Computed values

[DFT-PBE] hexagonal Co1 Cr6 Cu1 (space group No. 187), with the lattice vectors of V6CoCu: magnetic moment = 0.3 μB per atom
[DFT (LDA)] monoclinic Cs2 Fe1 Ga1 S4 (space group No. 5), under biaxial strain of +3% in the (001) plane: electron effective mass = 3.33 electron masses
[rSCAN] tetragonal Co1 Fe6 Mn1 Ni2 (space group No. 99): density of states within about 0.2 eV of the Fermi level = 0.676 states/eV per atom, spin polarisation near the Fermi level = -48.80 %, largest spin moment on one atom = 3.075 μB
[DFT (r2SCAN)] SnGeSSe (space group P21/m), -1.5% biaxial strain in the (001) plane: computed band gap = 0.4 eV
[optB88-vdW] half-Heusler HfNiSn (space group F-43m) (remark: without LO-TO splitting): highest zone-center phonon = 202 cm⁻¹
[PET-MAD-S 1.6 (machine-learned potential)] trigonal Au1 Bi1 Sn2 (space group No. 164): formation energy = 0.0 eV per atom
[DFT (r2SCAN)] orthorhombic Ca1 Co2 O3 (space group No. 59): magnetic moment = 0.0 μB per atom
[DFT-PBE] AuAgSn8 (space group C222), +1.5% biaxial strain in the (001) plane, other dimensions held: computed band gap = 0.0 eV
[DFT (r2SCAN)] orthorhombic Ag1 Se1 Tl1 (space group No. 62) (remark: doubtful): electron effective mass = 0.24 electron masses
[EAM (force field)] hexagonal Co4 Ta1 W1 (space group No. 187): volume = 13 Å³ per atom
[DFT-PBEsol] monoclinic Al4 Lu1 O8 Sc1 (space group No. 12): density = 4.949 g/cm³, mean distance to the nearest neighbour = 1.876 Å, lattice constant a = 16.68 Å, lattice constant b = 3.268 Å, lattice constant c = 5.649 Å, β of the conventional cell = 96.57 °
[r²SCAN+SOC] tetragonal ordered Ge0.5Sn0.25Si0.25N (space group No. 82) (remark: doubtful): density of states within about 0.2 eV of the Fermi level = 0.136 states/eV per atom
[PBE+D3] monoclinic Al1 In5 P6 (space group No. 8), ε = -3% along [001], all other strain components zero: hole mass (harmonic mean over directions) = 0.195 m_e
[DFT-PBEsol] tetragonal ordered AlP0.5As0.5 (space group No. 115): volume = 22 Å³ per atom
[GFN1-xTB (tight binding)] w-boron nitride, under biaxial strain of -0.75% in the (0001) plane: computed smallest direct gap = 9.579 eV; vs expt.: BN (hexagonal (layered), P63/mmc): smallest direct gap 6.42 eV (film, 300 K, photocurrent excitation spectroscopy)
[LAK] cubic O6 Pb2 Ta1 Ti1 (space group No. 225), at a pressure of 4 GPa: density of states within about 0.2 eV of the Fermi level = 0.319 states/eV per atom
[HSE03] triclinic GST (space group No. 2): computed band gap = 0.0 eV; vs expt.: Ge2Sb2Te5 (hexagonal, P-3m1): optical gap 0.5 eV
[DFT-PBEsol] rhombohedral Cu1 Ru1 (space group No. 166): formation energy = 0.3 eV per atom
[MACE-MPA-0 (machine-learned potential)] rhombohedral Pb1 Sn1 Te2 (space group No. 166) (remark: without LO-TO splitting): highest zone-center phonon = 106 cm⁻¹; vs expt.: Pb0.5Sn0.5Te (alloy, cubic rocksalt, Fm-3m): highest zone-centre phonon 41.13 cm⁻¹ (300 K, inelastic neutron scattering)
[GW (G₀W₀@PBE)] h-tungsten trioxide (space group No. 191): computed band gap = 1.1 eV; vs expt.: WO3 (hexagonal, P6/mmm): band gap 2.74 eV (nanostructure, UV-vis diffuse reflectance)
[DFT-PBE] orthorhombic B1 Co1 Pd1 (space group No. 69): formation energy = 0.0 eV per atom
[HSE06@PBE] BaCdF2Cl2 (space group R-3m), on the lattice of BaHgF2Cl2: computed band gap = 5.1 eV
[PET-OMat-S (machine-learned potential)] cubic scandium monotelluride (space group No. 225): volume = 26 Å³ per atom; vs expt.: ScTe (P63/mmc): volume 24.71 Å³/atom (293 K, diffraction)
[HSE06@PBE] In2AlP3 (space group P3m1): computed smallest direct gap = 1.936 eV
[DFT-PBE] tetragonal Ga1 Si2 Sr1 (space group No. 123), at a pressure of 0.5 GPa: density of states within about 0.2 eV of the Fermi level = 0.527 states/eV per atom
[GFN1-xTB (tight binding)] monoclinic ordered Sn0.25Ge0.375Si0.375 (space group No. 6), (001)-plane biaxial strain: +2.4%, cell clamped out of plane: energy relative to the unstrained cell = 12.54 meV/atom, mean in-plane stress, positive in tension = 3.059 GPa
[revPBE] rhombohedral Bi2 Cu1 Li1 S6 (space group No. 146) (remark: doubtful: it includes the strain energy of another functional's geometry): formation energy = -0.1 eV per atom
[r²SCAN+rVV10] MoW3S8 (space group Imm2): volume = 18 Å³ per atom
[DFT-PBE] Ag (space group Im-3m): mean Fermi velocity = 13.61 10⁵ m/s, elastic constant C11 = 81.89 GPa, elastic constant C12 = 90.73 GPa, elastic constant C44 = 52.11 GPa
[PBE+D2] trigonal Ge2 Sb1 Sc1 Te5 (space group No. 156), -1% uniaxial deformation along [11-20]: hole mass (harmonic mean over directions) = 0.118 m_e
[PET-OMAD-S (machine-learned potential)] orthorhombic Ag6 Sb1 Si1 (space group No. 25): lowest optical phonon at the zone centre (negative if imaginary) = 42.57 cm⁻¹
[DFT-PBE] hexagonal Se2 Te2 V1 W1 (space group No. 187), with the lattice vectors of TaWSe2Te2: computed band gap = 0.0 eV